Calculated properties

tetragonal CaBa$_3$F$_8$ (space group I4/mmm, no. 139) | r²SCAN | magnetic moment 0.00 Bohr magnetons per atom
rhombohedral TiCa$_4$Ge$_3$O$_{12}$ (space group R-3, no. 148) | r²SCAN | density 4.38 g/cc | decomposition energy (negative if stable) 82 meV per atom | cohesive energy 5.62 eV/atom
orthorhombic Ni$_5$Ta (space group Cmmm, no. 65) | r²SCAN | net transport spin polarization along the majority-spin direction 0.00 % | minimum plasma energy ħω_p over all directions 2.90 eV | largest principal plasma frequency 3.88 eV | resistivity–mean free path product 12.7 10⁻¹⁶ Ω m² | minimum ρλ over the transport axes 10.5 10⁻¹⁶ Ω m² | ρ$_{0λ}$ along the worst transport axis 18.8 10⁻¹⁶ Ω m²
hexagonal Cd$_2$Sb$_2$Se$_3$S$_2$ (space group P6$_3$mc, no. 186) | r2SCAN+rVV10 | density 5.39 g/cc | cohesive energy 2.92 eV/atom | D(E$_F$) 0.024 per eV per atom
monoclinic Ni$_2$Zr$_3$Sc$_3$ (space group Cm, no. 8), H interstitial | r²SCAN | E$_b$ of one added H atom 1.03 eV | relaxation volume Ω$_{rel}$ of an interstitial hydrogen atom 1.5 Å^3 | change in total magnetization of the cell upon insertion of one H atom -0.01 Bohr magnetons
monoclinic Nb$_7$HgS$_{16}$ (102) surface (space group P2/c, no. 13) | r2SCAN+rVV10 | surface formation energy 0.32 J m-2
orthorhombic Ca$_2$TeSe (space group Pmmn, no. 59) | r2SCAN+rVV10 | formation energy from the elements -2.11 eV/atom
orthorhombic RuThY$_2$ (space group Pnma, no. 62) | r²SCAN | density 7.58 g/cc | decomposition energy (negative if stable) -41 meV per atom | cohesive energy 5.48 eV/atom | D(E$_F$) 0.86 per eV per atom
hexagonal LiBC (space group P6$_3$/mmc, no. 194) | r²SCAN | cell volume per atom 7.6 Å³ per atom
trigonal Ti$_4$Sb$_7$Se$_{17}$ (space group P3, no. 143) | r2SCAN+D4 (remark: the magnetic order is undecided) | maximum local moment m$_{max}$ 0.44 Bohr magnetons | spontaneous magnetization 0.04 T | unsigned degree of spin polarisation at E$_F$ 20 % | ferromagnetic stabilization energy relative to the lowest competing magnetic order 0.0 meV per magnetic atom
monoclinic Mg$_4$CuO$_5$ (space group C2/m, no. 12) | r2SCAN+U | formation energy from the elements -2.57 eV/atom
orthorhombic Cu$_2$Li$_4$SbP (100) surface (space group Pmn2$_1$, no. 31) | r²SCAN | surface formation energy 0.39 J m-2
tetragonal Ti$_{50}$Cs (space group I4/m, no. 87) | GGA-PBEsol | magnetic moment 0.00 Bohr magnetons per atom
orthorhombic Sr$_3$O$_2$Te (011) surface (space group Immm, no. 71) | RPBE | E$_{ads}$(H) from RPBE 0.40 eV
monoclinic Zr$_4$Sr$_{23}$GeO$_{32}$ (space group Cm, no. 8) | PBE0 | density 4.73 g/cc | decomposition energy (negative if stable) 40 meV per atom
Cu15TaNb4S20 (space group P-42m), (101) surface | r²SCAN | surface formation energy 0.56 J m-2
tetragonal CaBa$_4$SiOTe$_2$ (space group I4/mcm, no. 140) | r2SCAN+rVV10 | G-modulus 20 GPa | elastic modulus (E) 49 GPa
orthorhombic Al$_3$Rb$_6$H$_4$F$_{11}$ (space group Pmmm, no. 47) | HSE06 | calculated minimum direct band gap 5.02 eV | calculated band gap in the presence of spin-orbit coupling 5.02 eV
CoTiTaO6 (space group P42nm) | r2SCAN+U | density 6.86 g/cc
tetragonal ZnCu$_2$Ir (221) surface (space group P4/mmm, no. 123) | r²SCAN | work function Φ 4.76 eV
orthorhombic RbOH (space group Cmc2$_1$, no. 36) | r²SCAN | bulk modulus K 26 GPa
rhombohedral YKTe$_2$ (space group R-3m, no. 166), neutral Te-site vacancy, Te-rich | r2SCAN+rVV10 | ΔE$_f$ 4.48 eV
ZrTe2 (space group Pnma) | r²SCAN | bulk modulus K 50 GPa
orthorhombic BaGeSiO$_5$ (space group P2$_1$2$_1$2$_1$, no. 19) | HSE06 | formation energy from the elements -2.58 eV/atom
trigonal Hf$_4$Lu$_2$SrS$_{12}$ (space group P-31m, no. 162) | r2SCAN+rVV10 | density 5.51 g/cc | decomposition energy (negative if stable) 32 meV per atom | cohesive energy 5.94 eV/atom
monoclinic Ga$_3$InO$_6$ (space group Cm, no. 8) | r2SCAN+rVV10 | calculated band-gap energy 2.34 eV; vs lab value: In0.5Ga1.5O3 (alloy, monoclinic beta-Ga2O3 type (dominant), C2/m): band gap = 4.55 eV (film)
monoclinic GaCdMgLiO$_4$ (space group Pc, no. 7) | r²SCAN | density 4.66 g/cc | decomposition energy (negative if stable) 53 meV per atom | cohesive energy 4.42 eV/atom
BeGeN2 (space group P21), temperature: 300, carriers: holes, doping: 18 | AMSET in r2SCAN | AMSET-calculated thermoelectric power at a hole density of 10¹⁸ cm⁻³ and 300 K 532 μV/K
hexagonal Ga$_2$La (space group P6/mmm, no. 191) | r²SCAN | cell volume per atom 23.9 Å³ per atom; vs lab value: volume = 23.71 Å³/atom (diffraction)
BaCaPd4Si4 (space group P4/mmm) | r²SCAN | density 6.14 g/cc | decomposition energy (negative if stable) 55 meV per atom | cohesive energy 4.66 eV/atom | D(E$_F$) 0.53 per eV per atom
Ba2Zr9C6Bi4 (space group R-3) | r²SCAN (remark: the magnetic order is undecided) | maximum local moment m$_{max}$ 0.05 Bohr magnetons | spontaneous magnetization 0.04 T | unsigned degree of spin polarisation at E$_F$ 3 %
monoclinic Hf$_2$Sc$_6$Mg$_3$Te$_{16}$ (space group C2/m, no. 12) | r2SCAN+rVV10 | density 5.74 g/cc | decomposition energy (negative if stable) 6 meV per atom | cohesive energy 4.36 eV/atom